At the PBEsol level, triclinic AgGeSiAs$_{3}$ (P1) shows an average volume per atom of 22.9 Å³ per atom.
At the PBEsol level, hexagonal ScZrPd$_{4}$Ga$_{2}$ (P$\bar{6}$m2) shows an average volume per atom of 16.7 Å³ per atom.
At the HSE06 level, tetragonal CeFeGe$_{3}$ (I4mm) shows an average volume per atom of 17.5 Å³ per atom.
When unstrained Ta3Au (Pm-3n) is measured, the volume is 17.78 Å³/atom (diffraction). According to EAM (force field), A15 Ta$_{3}$Au (uniaxially strained by +1% along [001]) has an average volume per atom of 19.0 Å³ per atom.
According to LDA, tetragonal CuAuZnGeS$_{4}$ (I$\bar{4}$) has an average volume per atom of 19.1 Å³ per atom.
According to r2SCAN+SOC, orthorhombic TaSi (Pnma) (uniaxially strained by -1% along [001]) has an average volume per atom of 15.1 Å³ per atom.
According to PET-OMAD-S (machine-learned potential), hexagonal ordered Mg$_{0.5}$Zn$_{1.5}$Pd (P6/mmm) has an average volume per atom of 15.7 Å³ per atom.
According to r²SCAN, trigonal MgBe$_{5}$S$_{2}$Te$_{4}$ (P3m1) has an average volume per atom of 21.4 Å³ per atom.
At the r2SCAN+D3(BJ) level, rhombohedral Cu$_{2}$TeBr$_{6}$ (R$\bar{3}$) (uniaxially strained by -1.2% along [1$\bar{1}$00]) shows an average volume per atom of 27.8 Å³ per atom.
According to HSE06, monoclinic VAu$_{4}$ (C2/m) has an average volume per atom of 17.2 Å³ per atom.
At the HISS level, Ta3ZrW2C3 (P3m1) shows an average volume per atom of 13.6 Å³ per atom.
According to LDA, orthorhombic Zn$_{3}$Ag (Cmmm) has an average volume per atom of 14.1 Å³ per atom.